Simulation summary

At the DFT-PBEsol level, Cr<sub>3</sub>Fe<sub>5</sub> (Cmmm) (-2% biaxial strain in the (001) plane) (remark: doubtful) shows a lattice parameter a of 6.807 angstrom, a b-axis length of 6.818 angstrom, a cell length c of 3.551 angstrom, a calculated density of 8.771 g/cm^3, a nearest-neighbor distance averaged over all atoms of 2.396 angstrom and a shortest center-to-vertex distance in the Cr coordination polyhedron of 2.384 angstrom.
At the DFT-PBEsol level, α-Ga<sub>2</sub>O<sub>3</sub> shows a lattice parameter a of 5.006 angstrom, a cell length c of 13.46 angstrom, a calculated density of 6.394 g/cm^3 and a nearest-neighbor distance averaged over all atoms of 1.932 angstrom. Experimentally, it has a = 4.96, c = 13.42 Å (α, D5_1 type) and a density of 6.44 g/cm³ (corundum, calculated from unit cell).
According to DFT-r2SCAN, Ta<sub>7</sub>V (Pmmm) (+1.6% biaxial strain in the (100) plane) has a lattice parameter a of 3.209 angstrom, a b-axis length of 4.720 angstrom, a cell length c of 9.395 angstrom, a calculated density of 15.38 g/cm^3, a nearest-neighbor distance averaged over all atoms of 2.802 angstrom and a shortest center-to-vertex distance in the V coordination polyhedron of 2.741 angstrom.
At the DFT-PBEsol level, Fe<sub>5</sub>Ga (P4/mmm) (remark: doubtful) shows a lattice parameter a of 2.853 angstrom, a cell length c of 8.285 angstrom and a nearest-neighbor distance averaged over all atoms of 2.424 angstrom.
According to DFT-r2SCAN, BaMgZn<sub>2</sub> (R3m) (+2% uniaxial strain along [0001]) has a lattice parameter a of 4.489 angstrom, a cell length c of 19.16 angstrom, a calculated density of 4.356 g/cm^3, a nearest-neighbor distance averaged over all atoms of 2.882 angstrom, a shortest center-to-vertex distance in the Zn coordination polyhedron of 2.592 angstrom and a maximum distance from Zn to its first-shell neighbors of 2.793 angstrom.
At the r2SCAN+rVV10 level, HfMoNbS<sub>6</sub> (R3) (remark: not the ground state) shows a lattice parameter a of 6.033 angstrom, a cell length c of 17.52 angstrom, a calculated density of 5.048 g/cm^3 and a nearest-neighbor distance averaged over all atoms of 2.476 angstrom.
According to DFT-r2SCAN, RhPt5Cu4 (P4/mmm) has a lattice parameter a of 2.741 angstrom, a cell length c of 18.22 angstrom, a calculated density of 16.17 g/cm^3 and a nearest-neighbor distance averaged over all atoms of 2.651 angstrom.
At the DFT-HSE06 level, MgO<sub>10</sub>P<sub>2</sub>V<sub>2</sub> (C2/m) (-1% uniaxial strain along [010]) shows a lattice parameter a of 8.887 angstrom, a b-axis length of 6.298 angstrom, a cell length c of 6.339 angstrom, a calculated density of 3.320 g/cm^3, a nearest-neighbor distance averaged over all atoms of 1.579 angstrom and a shortest center-to-vertex distance in the V coordination polyhedron of 1.596 angstrom.
At the rVV10 level, C4H2N2S4 (P21/c) (at 4.5 GPa) shows a lattice parameter a of 5.044 angstrom, a b-axis length of 9.729 angstrom, a cell length c of 6.881 angstrom, a calculated density of 2.293 g/cm^3 and a nearest-neighbor distance averaged over all atoms of 1.360 angstrom.
At the DFT-HSE06 level, Hg<sub>2</sub>MgTe<sub>6</sub>Zn<sub>3</sub> (Pmm2) shows a lattice parameter a of 4.476 angstrom, a b-axis length of 4.480 angstrom, a cell length c of 19.04 angstrom, a calculated density of 6.032 g/cm^3, a nearest-neighbor distance averaged over all atoms of 2.721 angstrom and a shortest center-to-vertex distance in the Te coordination polyhedron of 2.679 angstrom.
At the DFT-r2SCAN level, Al<sub>3</sub>Ga<sub>4</sub>P<sub>3</sub>Sb<sub>4</sub> (R3m) (+0.8% biaxial strain in the (0001) plane) shows a lattice parameter a of 4.181 angstrom, a cell length c of 70.95 angstrom, a calculated density of 4.359 g/cm^3, a nearest-neighbor distance averaged over all atoms of 2.481 angstrom, a shortest center-to-vertex distance in the Sb coordination polyhedron of 2.598 angstrom and a maximum distance from Sb to its first-shell neighbors of 2.674 angstrom.
According to DFT-r2SCAN, In<sub>2</sub>OSr<sub>6</sub> (Fm-3m) (-0.5% uniaxial strain along [111]) has a lattice parameter a of 10.67 angstrom, a calculated density of 4.222 g/cm^3, a nearest-neighbor distance averaged over all atoms of 2.837 angstrom, a shortest center-to-vertex distance in the Sr coordination polyhedron of 2.572 angstrom, a maximum distance from Sr to its first-shell neighbors of 2.572 angstrom and a mean lateral strain ε<sub>lat</sub> of 0.095 %.
According to DFT-HSE06, Ag<sub>2</sub>Al<sub>2</sub>STe<sub>3</sub> (P1) has a lattice parameter a of 6.173 angstrom, a b-axis length of 6.290 angstrom, a cell length c of 7.214 angstrom, a calculated density of 5.044 g/cm^3 and a nearest-neighbor distance averaged over all atoms of 2.491 angstrom.
At the DFT-r2SCAN level, Co<sub>3</sub>Ir<sub>2</sub>Si<sub>5</sub> (C2/m) (+1.6% uniaxial strain along [100]) shows a lattice parameter a of 13.27 angstrom, a b-axis length of 3.584 angstrom, a cell length c of 5.319 angstrom, a calculated density of 9.742 g/cm^3, a nearest-neighbor distance averaged over all atoms of 2.315 angstrom and a shortest center-to-vertex distance in the Ir coordination polyhedron of 2.388 angstrom.
According to DFT-PBEsol, CaCd<sub>2</sub>P<sub>2</sub> (P-3m1) (+1% biaxial strain in the (0001) plane) has a lattice parameter a of 4.295 angstrom, a cell length c of 6.882 angstrom, a calculated density of 4.938 g/cm^3, a nearest-neighbor distance averaged over all atoms of 2.689 angstrom, a shortest center-to-vertex distance in the Cd coordination polyhedron of 2.618 angstrom and a maximum distance from Cd to its first-shell neighbors of 3.135 angstrom. Measurements on unstrained CaCd2P2 (CaAl2Si2 type, P-3m1) find a = 4.277, c = 7.031 Å (X-ray diffraction) and a density of 4.87 g/cm³ (X-ray density, X-ray diffraction).
According to DFT-PBEsol, Al<sub>5</sub>As<sub>6</sub>Ga (Pmm2) (at 0.5 GPa) has a lattice parameter a of 4.010 angstrom, a b-axis length of 12.03 angstrom, a cell length c of 5.655 angstrom, a calculated density of 3.982 g/cm^3, a nearest-neighbor distance averaged over all atoms of 2.452 angstrom and a shortest center-to-vertex distance in the Al coordination polyhedron of 2.452 angstrom.
At the DFT-r2SCAN level, AlB<sub>2</sub>O<sub>6</sub>Sr (R-3) (at 6 GPa) shows a lattice parameter a of 4.847 angstrom, a cell length c of 15.14 angstrom, a calculated density of 3.756 g/cm^3, a nearest-neighbor distance averaged over all atoms of 1.529 angstrom, a shortest center-to-vertex distance in the Sr coordination polyhedron of 2.579 angstrom and a maximum distance from Sr to its first-shell neighbors of 2.579 angstrom.
At the DFT-PBEsol level, lanthanum orthochromite (R-3c) shows a lattice parameter a of 5.478 angstrom, a cell length c of 13.12 angstrom, a calculated density of 6.981 g/cm^3, a nearest-neighbor distance averaged over all atoms of 2.043 angstrom, a shortest center-to-vertex distance in the La coordination polyhedron of 2.417 angstrom and a maximum distance from La to its first-shell neighbors of 2.718 angstrom. Experiment gives it a = 5.53, c = 13.354 Å (diffraction). Experiment gives LaCrO3 (Pnma) a density of 6770 kg/m³ (298 K, from lattice constants).
According to DFT-r2SCAN, Al<sub>5</sub>Cu<sub>6</sub>Ti (Cmmm) (remark: doubtful: the k-mesh, or the interpolation on it, may be too coarse) has a lattice parameter a of 4.046 angstrom, a b-axis length of 12.28 angstrom and a cell length c of 6.365 angstrom.
At the DFT-HSE06 level, AlAsIn<sub>3</sub>P<sub>2</sub>Sb (Ima2) (+1% biaxial strain in the (001) plane) shows a lattice parameter a of 8.551 angstrom, a b-axis length of 8.602 angstrom, a cell length c of 11.89 angstrom, a calculated density of 4.785 g/cm^3, a nearest-neighbor distance averaged over all atoms of 2.552 angstrom and a shortest center-to-vertex distance in the Al coordination polyhedron of 2.450 angstrom.
At the HSE06+D3 level, FH<sub>6</sub>NSi (R3m) (at 0.5 GPa) shows a lattice parameter a of 4.524 angstrom, a calculated density of 1.251 g/cm^3, a nearest-neighbor distance averaged over all atoms of 1.299 angstrom, a maximum distance from H to its first-shell neighbors of 1.468 angstrom and a volumetric change of -3.111 %.
At the r2SCAN+D3(BJ) level, Nb<sub>2</sub>PtSe<sub>6</sub> (C2/m) (+0.8% biaxial strain in the (010) plane) shows a lattice parameter a of 12.64 angstrom, a b-axis length of 3.375 angstrom, a cell length c of 10.51 angstrom, a calculated density of 7.078 g/cm^3, a nearest-neighbor distance averaged over all atoms of 2.528 angstrom and a shortest center-to-vertex distance in the Se coordination polyhedron of 2.453 angstrom.
According to DFT-r2SCAN, Hf2ZrTiO8 (C2/m) has a lattice parameter a of 9.512 angstrom, a b-axis length of 6.330 angstrom, a cell length c of 4.787 angstrom, a calculated density of 7.191 g/cm^3, a nearest-neighbor distance averaged over all atoms of 2.015 angstrom and an angle β between the conventional lattice vectors a and c of 90.03 deg.
According to DFT-r2SCAN, LaN<sub>2</sub>Zr (R-3m) has a lattice parameter a of 3.387 angstrom, a cell length c of 17.65 angstrom, a calculated density of 7.332 g/cm^3, a nearest-neighbor distance averaged over all atoms of 2.378 angstrom, a shortest center-to-vertex distance in the La coordination polyhedron of 2.612 angstrom and a maximum distance from La to its first-shell neighbors of 2.612 angstrom.
According to DFT-r2SCAN, N<sub>3</sub>NbTaV (P3m1) (+1.5% biaxial strain in the (0001) plane) has a lattice parameter a of 2.934 angstrom, a cell length c of 8.366 angstrom, a calculated density of 9.764 g/cm^3, a nearest-neighbor distance averaged over all atoms of 2.178 angstrom, a shortest center-to-vertex distance in the N coordination polyhedron of 2.133 angstrom and a maximum distance from N to its first-shell neighbors of 2.234 angstrom.
According to DFT-r2SCAN, Cd<sub>2</sub>S<sub>2</sub>SeTeZn<sub>2</sub> (C2) has a lattice parameter a of 8.225 angstrom, a b-axis length of 11.86 angstrom, a cell length c of 5.830 angstrom, a calculated density of 5.139 g/cm^3 and a nearest-neighbor distance averaged over all atoms of 2.457 angstrom.
At the DFT-HSE06 level, Ba<sub>2</sub>HfOS<sub>3</sub> (Immm) (+1% biaxial strain in the (001) plane) shows a lattice parameter a of 4.156 angstrom, a b-axis length of 5.075 angstrom, a cell length c of 16.15 angstrom, a calculated density of 5.513 g/cm^3, a nearest-neighbor distance averaged over all atoms of 2.589 angstrom and a shortest center-to-vertex distance in the O coordination polyhedron of 2.078 angstrom.
According to DFT-HSE06, Mg2YBiO6 (R3) has a lattice parameter a of 5.389 angstrom, a cell length c of 14.46 angstrom, a calculated density of 6.061 g/cm^3 and a nearest-neighbor distance averaged over all atoms of 2.068 angstrom.
According to DFT-r2SCAN, Al7P5As2 (R3m) has a lattice parameter a of 3.910 angstrom, a cell length c of 67.06 angstrom, a calculated density of 2.769 g/cm^3 and a nearest-neighbor distance averaged over all atoms of 2.382 angstrom.
According to DFT-r2SCAN, KCoF3 (P4/mmm) (+1.5% uniaxial strain along [001]) has a lattice parameter a of 4.007 angstrom, a cell length c of 4.122 angstrom, a calculated density of 3.889 g/cm^3, a nearest-neighbor distance averaged over all atoms of 2.181 angstrom, a shortest center-to-vertex distance in the K coordination polyhedron of 2.834 angstrom and a maximum distance from K to its first-shell neighbors of 2.875 angstrom. When unstrained KCoF3 (cubic perovskite, Pm-3m) is measured, the density is 3.821 g/cm³ (298 K, X-ray density).
According to DFT-r2SCAN, Ba2MgP2 (Cmc21) has a lattice parameter a of 4.479 angstrom, a b-axis length of 16.96 angstrom, a cell length c of 8.045 angstrom, a calculated density of 3.922 g/cm^3 and a nearest-neighbor distance averaged over all atoms of 2.854 angstrom.
According to DFT-r2SCAN, Pt<sub>4</sub>Ru<sub>5</sub> (I4/mmm) has a lattice parameter a of 8.181 angstrom, a cell length c of 3.836 angstrom, a calculated density of 16.63 g/cm^3, a nearest-neighbor distance averaged over all atoms of 2.646 angstrom, a shortest center-to-vertex distance in the Pt coordination polyhedron of 2.657 angstrom and a maximum distance from Pt to its first-shell neighbors of 2.867 angstrom.